DFT results

Compound & Symmetry & Case & Method & Remark & Result & measured \\
\hline
GaN & R3m & +0.8% biaxial strain in the (0001) plane & DFT-r2SCAN & - & low-frequency dielectric constant 10 & unstrained GaN (wurtzite, P63mc): static permittivity 9 \\
VMo$_3$N$_4$ & P$\bar{6}$m2, No. 187 & - & DFT-r2SCAN & - & ΔH$_f$ -0.7 eV/atom & - \\
Hf$_3$BC$_3$ & P4/mmm, No. 123 & - & DFT-r2SCAN & - & density of states N(E) averaged over approximately E$_F$ ± 0.2 eV 0.167 states/eV per atom & - \\
HfZrV$_2$Ge$_2$ & I4mm, No. 107 & - & r²SCAN+SOC & - & density of states N(E) averaged over approximately E$_F$ ± 0.2 eV 0.476 states/eV per atom & - \\
ZnAlBTe$_4$ & I$\bar{4}$, No. 82 & - & DFT-HSE06 & - & computed bandgap 2.4 eV & - \\
KNaAg$_2$C$_4$N$_4$ & P2/m, No. 10 & at 6 GPa & PBE0 & - & V/N 15 A^3/atom & - \\
CsKRb$_2$Li$_4$Te$_4$ & I4mm, No. 107 & - & optPBE-vdW & - & polycrystalline transverse sound velocity 1.671 km s⁻¹; Debye temperature from elastic constants 172.6 K & - \\
ordered Si$_{0.5}$Sn$_{0.25}$Ge$_{0.25}$ & Cc, No. 9 & -1% uniaxial strain along [001] & DFT-PBEsol & - & energy difference ΔE with respect to the unstrained lattice 0.890 meV per atom; tension-positive uniaxial stress -1.196 GPa & - \\
TaO & P4/nmm & +2.4% uniaxial strain along [001], other dimensions held & DFT-HSE06 & - & computed bandgap 0.0 eV & - \\
BaYF$_5$ & P4/mmm, No. 123 & - & HLE16 & - & computed bandgap 7.4 eV & - \\
Ba$_3$MgO & Pm$\bar{3}$m, No. 221 & - & PET-OMAD-S (machine-learned potential) & - & longitudinal wave velocity of the polycrystalline aggregate 2.992 km s⁻¹; polycrystalline transverse sound velocity 1.399 km s⁻¹; Debye temperature from elastic constants 145.6 K & - \\
BaAu2Sn2 & I4/mmm & +4.5% shear strain between [110] and [001] & DFT-HSE06 & - & lowest optical-branch frequency at the BZ center (negative for an imaginary mode) 45.58 cm-1 & - \\
Ga$_2$SeTe$_2$ & Imm2, No. 44 & - & DFT-r2SCAN & - & ΔH$_f$ -0.5 eV/atom & - \\
ordered Cs$_{1.5}$Li$_{1.5}$P & R$\bar{3}$m, No. 166 & - & DFT-PBEsol & doubtful & harmonic average of the effective mass of holes over crystal directions 2.243 m_e & - \\
rock salt indium nitride & - & +3% uniaxial strain along [110], other dimensions held & DFT-r2SCAN & - & computed min. direct gap 0.800 eV & unstrained InN (wurtzite, P63mc): band gap 0.69 eV (0 K) \\
In3PBi2 & P3m1 & - & PET-MAD-S 1.6 (machine-learned potential) & - & elastic constant C$_{44}$ 17.46 GPa; polycrystalline Poisson's ratio ν (Hill average) 0.297; longitudinal wave velocity of the polycrystalline aggregate 3.179 km s⁻¹; polycrystalline transverse sound velocity 1.707 km s⁻¹; Debye temperature from elastic constants 175.4 K & - \\
Al4P2AsSb & Amm2 & +0.75% biaxial strain in the (001) plane & DFT-PBEsol & - & V/N 23 A^3/atom & - \\
Ba$_2$AuAl$_7$ & P$\bar{4}$m2, No. 115 & - & DFT-r2SCAN & - & ΔH$_f$ -0.4 eV/atom & - \\
BeZn$_2$CdSe$_4$ & P$\bar{4}$2m, No. 111 & - & DFT-r2SCAN & - & V/N 23 A^3/atom & - \\
BiMoN$_3$ & Cmcm, No. 63 & -1% biaxial strain in the (001) plane & DFT-HSE06 & - & lattice parameter along the a axis 3.469 Å; unit-cell parameter b 13.32 Å; lattice parameter c 6.173 Å; mass per unit volume 8.076 g/cc; ⟨d$_{NN}$⟩ 1.913 Å; shortest Mo–neighbor distance in the first coordination shell 1.791 Å & - \\
NiAuTe & P4/nmm, No. 129 & - & DFT-r2SCAN & - & ρ$_0$ × λ (∥ c) 14.02 10⁻¹⁶ Ω m² & - \\
Ruddlesden-Popper strontium orthotitanate & - & +0.5% biaxial strain in the (110) plane & DSH & - & computed min. direct gap 4.924 eV & - \\
K$_2$AgSbO$_4$ & I$\bar{4}$, No. 82 & +2% biaxial strain in the (001) plane & DFT-r2SCAN & - & energy difference ΔE with respect to the unstrained lattice 3.517 meV per atom; average in-plane stress (tensile positive) 1.568 GPa & - \\
Ag2Cu2TiTe4 & I-42m & +1.5% biaxial strain in the (001) plane & r²SCAN0 & - & computed min. direct gap 2.609 eV; energy difference ΔE with respect to the unstrained lattice 2.123 meV per atom; average in-plane stress (tensile positive) 0.833 GPa & - \\
Pt5Au & P4/mmm & - & DFT-r2SCAN & - & lowest optical-branch frequency at the BZ center (negative for an imaginary mode) 43.77 cm-1 & - \\
KLaIn$_2$Br$_6$ & R3, No. 146 & - & PET-OMat-S (machine-learned potential) & - & V/N 42 A^3/atom & - \\
A15 Ta$_3$Au & - & - & HSE12 & without LO-TO splitting & highest Γ-point phonon frequency 265 cm-1 & - \\
β-tellurium trioxide & - & - & DFT-r2SCAN & - & computed bandgap 2.0 eV & band gap 3.25 eV (VF3-type rhombohedral (phase I, beta-TeO3), powder) \\
cadmium selenide (CdSe) & P4$_2$/mnm, No. 136 & - & PBEsol+D3 & - & V/N 29 A^3/atom & CdSe (P63mc): volume 28.05 Å³/atom (diffraction) \\
RbCaBr3 & Pm-3m & - & M06-SX & - & computed bandgap 5.4 eV & - \\
MgBeGe$_2$As$_4$ & I$\bar{4}$, No. 82 & - & MACE-MPA-0 (machine-learned potential) & - & VRH shear modulus G 28.38 GPa; Hill Young's modulus E$_H$ 74.36 GPa; elastic constant C$_{11}$ 90.21 GPa; elastic constant C$_{12}$ 52.74 GPa; elastic constant C$_{13}$ 52.60 GPa; elastic constant C$_{33}$ 90.60 GPa & - \\
LuAuSi & P6$_3$/mmc, No. 194 & - & HSE12 & - & computed bandgap 0.0 eV & - \\